Computed values

According to LDA, elpasolite Cs₂AgBiBr₆ ((001) plane strained biaxially by +2.4%) has a volume of 34.8 Å³/atom.
According to HSE06+D3, C₆H₆S₆ (space group P2₁/c, monoclinic) (uniaxial strain ε = +2.4% along [010]) has a volume of 14.2 Å³/atom. When unstrained C6H6S6 (P21/c) is measured, the volume is 14.51 Å³/atom (293 K, diffraction).
At the r2SCAN level, Na₂Ta₂Se₃S (space group P3m1, trigonal) shows a volume of 19.6 Å³/atom.
According to r2SCAN, CaSn₂S₃ (space group P3̄m1, trigonal) (P = 4.5 GPa) has a volume of 22.9 Å³/atom.
According to r2SCAN, Nb₂Se₃ (space group P2₁/m, monoclinic) ((100) plane strained biaxially by +1.2%) has a volume of 21.0 Å³/atom. In the lab, unstrained Nb2Se3 (P21/m) shows a volume of 20.02 Å³/atom (diffraction).
According to MACE-MPA-0 (machine-learned potential), CuGe₂As₃ (space group Cc, monoclinic) (P = 2 GPa) has a volume of 21.8 Å³/atom.
At the rev-vdW-DF2 level, Ag2Ga2S3Se (space group R3m) shows a volume of 23.9 Å³/atom.
According to HSE06+D3, MgAl₂SnO₆ (space group P3̄m1, trigonal) has a volume of 11.2 Å³/atom.
According to rVV10, CIN (space group R3m, rhombohedral) has a volume of 24.8 Å³/atom.
According to PBEsol, HfNbZn₆ (space group P4/mmm, tetragonal) has a volume of 15.1 Å³/atom.
At the r²SCAN+rVV10 level, Os₄Ni₅ (space group I4/mmm, tetragonal) shows a volume of 12.1 Å³/atom.
At the LDA level, ZrTiS4 (space group P2/m) (+3% biaxial strain in the (100) plane) shows a volume of 20.0 Å³/atom.
At the PBEsol level, HfRu₂TiN₂ (space group Pm, monoclinic) shows a volume of 12.1 Å³/atom.
According to PBEsol, Gd₂PtAl₄Si₂ (space group I4/mmm, tetragonal) has a volume of 18.7 Å³/atom.
At the PBEsol level, FeNi₂Se₄ (space group C2/m, monoclinic) (↑↑↓ spin order) shows a volume of 15.6 Å³/atom.
At the HSE06 level, Ba₂UP₂O₁₀ (space group C2/m, monoclinic) ((100) plane strained biaxially by +1.5%) shows a volume of 16.2 Å³/atom. Experiment gives unstrained Ba2UP2O10 (C2/m) a volume of 15.35 Å³/atom (293 K, diffraction).
According to r2SCAN, Li₂PbSn (space group F4̄3m, cubic) has a volume of 24.3 Å³/atom.
At the r²SCAN+D3(BJ) level, CSe₂ (space group Pbcn, orthorhombic) shows a volume of 29.7 Å³/atom.
At the SCAN+rVV10 level, Se (space group P4₂/mnm, tetragonal) (remark: doubtful: the k-mesh, or the interpolation on it, may be too coarse) shows a volume of 26.7 Å³/atom. Experimentally, Se (P21/c) has a volume of 30.13 Å³/atom (diffraction).
According to PBEsol, NiGe₄ (space group P3₁21, trigonal) has a volume of 16.4 Å³/atom.
According to PBEsol, Mn₂Fe₅Co (space group P4mm, tetragonal) has a volume of 10.8 Å³/atom.
According to r2SCAN, GaAl3B2N6 (space group P3m1) (at 5 GPa) has a volume of 8.9 Å³/atom.
At the MACE-MPA-0 (machine-learned potential) level, BaBiO₃ (space group Fm3̄m, cubic) shows a volume of 17.3 Å³/atom. As measured, BaBiO3 (C2/m) has a volume of 16.42 Å³/atom (diffraction).
At the PBEsol level, CaZrO3 (space group R-3c) shows a volume of 13.0 Å³/atom. In the lab, CaZrO3 (Pm-3m) shows a volume of 12.99 Å³/atom (diffraction).